Within HSE06, Y2Cd5O8 (space group Immm) is found to have a calculated direct gap Eg^dir of 1.72 eV.
Ruddlesden-Popper Sr2ZrO4 was studied in HSE06, where its calculated direct gap Eg^dir equals 4.95 eV and its calculated band gap including spin-orbit coupling equals 4.73 eV.
CsSi (space group I-42m) was studied in HSE06, where its calculated direct gap Eg^dir equals 2.05 eV and its calculated band gap including spin-orbit coupling equals 1.80 eV.
BeCO3 (space group R-3) was studied in HSE06, where its calculated direct gap Eg^dir equals 7.66 eV.
Cs4KAu4Br (space group P4/mmm) was studied in HSE06, where its calculated direct gap Eg^dir equals 1.64 eV and its calculated band gap including spin-orbit coupling equals 0.72 eV.
Within HSE06, rhombohedral LaAlO3 is found to have a calculated direct gap Eg^dir of 5.37 eV and a calculated band gap including spin-orbit coupling of 5.31 eV. As measured, it has a band gap of 5.6 eV (perovskite) and a band gap of 5.6 eV (single crystal, optical measurement).
Al2GeO5 (space group Pnma) was studied in HSE06, where its calculated direct gap Eg^dir equals 5.79 eV.
Within HSE06, K8Sr8BiV7O32 (space group P1) is found to have a calculated direct gap Eg^dir of 3.69 eV.
Li2Mg2Hf3N6 (space group R-3m) was studied in HSE06, where its calculated direct gap Eg^dir equals 3.30 eV and its calculated band gap including spin-orbit coupling equals 2.37 eV.
LaTiF7 (space group P21) was studied in HSE06, where its calculated direct gap Eg^dir equals 6.70 eV and its calculated band gap including spin-orbit coupling equals 6.68 eV.
LiHCO3 (space group P-1) was studied in HSE06, where its calculated direct gap Eg^dir equals 7.60 eV.
Ti2O3S (space group P4/nmm) was studied in HSE06, where its calculated direct gap Eg^dir equals 1.74 eV.
Within HSEsol, zinc-blende CdSe (space group F-43m) is found to have a calculated direct gap Eg^dir of 1.41 eV, a ρ_calc of 5.68 g cm⁻³ and a signed distance to the hull of all other phases (positive above) of -395 meV atom⁻¹. In experiments on CdSe (F-43m), the band gap is 1.7 eV (sphalerite, 300 K, direct) and the density is 5.66 g/cm³ (zinc blende).
RbLa4Sb2AsTe2 (space group R3m) was studied in HSE06, where its calculated direct gap Eg^dir equals 0.99 eV and its calculated band gap including spin-orbit coupling equals 0.15 eV.
Within HSE06, L21 Ru2HfSn is found to have a calculated direct gap Eg^dir of 0.39 eV and a calculated band gap including spin-orbit coupling of 0.33 eV.
Zn2Be2SeS3 (space group P21) was studied in HSE06, where its calculated direct gap Eg^dir equals 4.42 eV.
MgZn5O6 (space group Cm) was studied in HSE06, where its calculated direct gap Eg^dir equals 2.78 eV and its ρ_calc equals 5.20 g cm⁻³.
Within r2SCANh, GeAs (space group C2/m) is found to have a calculated direct gap Eg^dir of 1.89 eV, a calculated band gap including spin-orbit coupling of 1.60 eV, a ρ_calc of 4.71 g cm⁻³ and a signed distance to the hull of all other phases (positive above) of 11 meV atom⁻¹. Measurements on GeAs (monoclinic layered, C2/m) find a band gap of 0.8 eV (single crystal, 77 K, scanning tunnelling spectroscopy). Measurements on GeAs (tetragonal high-pressure phase (distorted NaCl), quenched, I4mm) find a density of 6.1 g/cm³ (X-ray density).
Within HSE06, LiAgF4 (space group I4/mcm) is found to have a calculated direct gap Eg^dir of 3.16 eV and a calculated band gap including spin-orbit coupling of 3.07 eV.
In2VO4(PO4) (space group Amm2) was studied in r2SCAN, where its calculated direct gap Eg^dir equals 3.73 eV.
Within HSE06+D3, Bi2SeS2 (space group R-3m) is found to have a calculated direct gap Eg^dir of 1.23 eV, a calculated band gap including spin-orbit coupling of 0.46 eV, a ρ_calc of 7.23 g cm⁻³ and a signed distance to the hull of all other phases (positive above) of 52 meV atom⁻¹.
wurtzite CdS (space group P63mc) was studied in HSE06, where its calculated direct gap Eg^dir equals 2.23 eV and its calculated band gap including spin-orbit coupling equals 2.21 eV. Measurements on it find a band gap of 2.45 eV (wurtzite, direct) and a band gap of 2.41 eV.
Within HSE06, CaFe2O4-type CaGa2O4 is found to have a calculated direct gap Eg^dir of 5.18 eV.
Ac2Si2S7 (space group P41212) was studied in HSE06, where its calculated direct gap Eg^dir equals 2.86 eV, its calculated band gap including spin-orbit coupling equals 2.85 eV, its ρ_calc equals 4.19 g cm⁻³ and its signed distance to the hull of all other phases (positive above) equals 129 meV atom⁻¹.
Within r2SCAN, Ac2GaAlO6 (space group Fm-3m) is found to have a calculated direct gap Eg^dir of 4.72 eV.
Within HSE06, 4H-SiC (space group P63mc) is found to have a calculated direct gap Eg^dir of 4.38 eV. Experimentally, SiC (cubic, F-43m) has a smallest direct gap of 6.0 eV (300 K).
Within HSE06, Li4Sr2CaSi2N6 (space group C2/m) is found to have a calculated direct gap Eg^dir of 3.66 eV and a calculated band gap including spin-orbit coupling of 3.44 eV.
Mn2AlN3 (space group Cm) was studied in r2SCAN+rVV10, where its calculated direct gap Eg^dir equals 0.81 eV.
Cd(NH3)F2·H2O (space group Cm) was studied in HSE06, where its calculated direct gap Eg^dir equals 6.01 eV.
RbIn2Te4 (space group Cmce) was studied in HSE06, where its calculated direct gap Eg^dir equals 1.53 eV.
KBa2MgMn4As5 (space group P4mm) was studied in HSE06, where its calculated direct gap Eg^dir equals 1.13 eV.
Within r2SCAN, YAlO3 (space group C2/c) is found to have a calculated direct gap Eg^dir of 5.97 eV.